optPBE-vdW run on Ti₄Fe₂IrRh [P4/mmm], 1 + 1 superlattice finished: net magnetic moment μ = 0.2 μB/atom
DFT-PBEsol run on CoPdMnNi [R3m], 1 + 1 superlattice (remark: doubtful) finished: net magnetic moment μ = 0.3 μB/atom
DFT (LDA) run on Fe₂GaGe [Fm-3m] finished: net magnetic moment μ = 0.0 μB/atom
vdW-DF-cx run on VSeS [P3m1], 3 + 3 superlattice finished: net magnetic moment μ = 0.2 μB/atom
DFT-PBEsol run on Mn₂Co₂SiGe [P-3m1], 2 + 2 superlattice finished: net magnetic moment μ = 0.9 μB/atom
mBEEF run on manganese disulfide (MnS₂) [P-3m1] finished: net magnetic moment μ = 1.0 μB/atom
AM05 run on U₂CuNiP₄ [P-4m2], 1 + 1 superlattice finished: net magnetic moment μ = 0.4 μB/atom
DFT (r2SCAN) run on FeCoRuGe [R-3m], 2 + 2 superlattice finished: net magnetic moment μ = 1.3 μB/atom [experiment: FeCoRuGe (F-43m): saturation moment per atom 1.25 μB (5 K, isothermal magnetisation)]
TM run on CrFeIr₂ [P2/m], 2 + 2 superlattice (remark: doubtful) finished: net magnetic moment μ = 0.3 μB/atom
HSE12 run on PtPdCo3 [Imm2] finished: net magnetic moment μ = 1.3 μB/atom
OFR2 run on BaCo3Pb2 [P6/mmm] (remark: doubtful) finished: net magnetic moment μ = 0.1 μB/atom
DFT (r2SCAN) run on Co2Al2SiGe [P4mm], 1 + 1 superlattice (remark: doubtful) finished: net magnetic moment μ = 0.2 μB/atom
DFT (LDA) run on MnCrS₄ [P-6m2], 1 + 1 superlattice finished: net magnetic moment μ = 0.2 μB/atom
DFT-PBEsol run on paramontroseite vanadium dioxide finished: net magnetic moment μ = 0.3 μB/atom
DFT-PBEsol run on Ce₂AgAuGe₂ [P3m1], 1 + 1 superlattice finished: net magnetic moment μ = 0.3 μB/atom
DFT (r2SCAN) run on TaNbCo3Ru [P2/m], 1 + 1 superlattice (remark: doubtful) finished: net magnetic moment μ = 0.8 μB/atom
DFT (LDA) run on HfVTe₄ [P-3m1], 1 + 1 superlattice finished: net magnetic moment μ = 0.1 μB/atom
DFT (LDA) run on Hg2CuTi-type Mn₂CoGe (remark: doubtful) finished: net magnetic moment μ = 0.7 μB/atom [experiment: saturation moment per atom 0.7475 μB (polycrystal, 5 K, SQUID)]
AM05 run on MoWFe₂Pt₄ [P4/mmm], 1 + 1 superlattice finished: net magnetic moment μ = 0.8 μB/atom
DFT (r2SCAN) run on K₂TiCl₅ [P4/mmm] finished: net magnetic moment μ = 0.1 μB/atom
DFT (r2SCAN) run on ZrMnZn₃Cu [R3m] finished: net magnetic moment μ = 0.3 μB/atom
hybrid DFT (HSE06) run on Zr₃Ti₃CN₂ [P31m], 1 + 1 superlattice (remark: doubtful) finished: net magnetic moment μ = 0.2 μB/atom